DFT results

Within MS-B86bl, V3N (P6_322) (same cell size and shape as W3N) is found to have a density of states N(E) averaged over approximately EF ± 0.2 eV of 1.065 states/eV per atom.
Measurements on Fe2B (tetragonal CuAl2-type, I4/mcm) at ambient pressure find an ordered moment of 1.9 μB (for Fe). Within r2SCAN+rVV10, tetragonal Fe2B (pressure: 8 GPa) is found to have a density of states N(E) averaged over approximately EF ± 0.2 eV of 0.479 states/eV per atom, a near-EF spin polarization of -46.62 % and a largest local magnetic moment (spin contribution) of 2.389 μB.
Within HISS, Pd5Pt (P4/mmm) is found to have a density of states N(E) averaged over approximately EF ± 0.2 eV of 1.128 states/eV per atom.
Within AM05, Zr2PdCu2 (I4/mmm) is found to have a density of states N(E) averaged over approximately EF ± 0.2 eV of 0.841 states/eV per atom.
NbTa4 (I4/mmm) was studied in MS-B86bl, where its density of states N(E) averaged over approximately EF ± 0.2 eV equals 1.337 states/eV per atom.
BaMgAl3 (I-4m2) was studied in LAK, where its density of states N(E) averaged over approximately EF ± 0.2 eV equals 0.331 states/eV per atom.
Ru5Ni (P-6m2) was studied in PBEsol, where its density of states N(E) averaged over approximately EF ± 0.2 eV equals 0.960 states/eV per atom.
CaAuHg3 (I4mm) (on the lattice of CaAuZn3) was studied in PBEsol, where its density of states N(E) averaged over approximately EF ± 0.2 eV equals 0.398 states/eV per atom.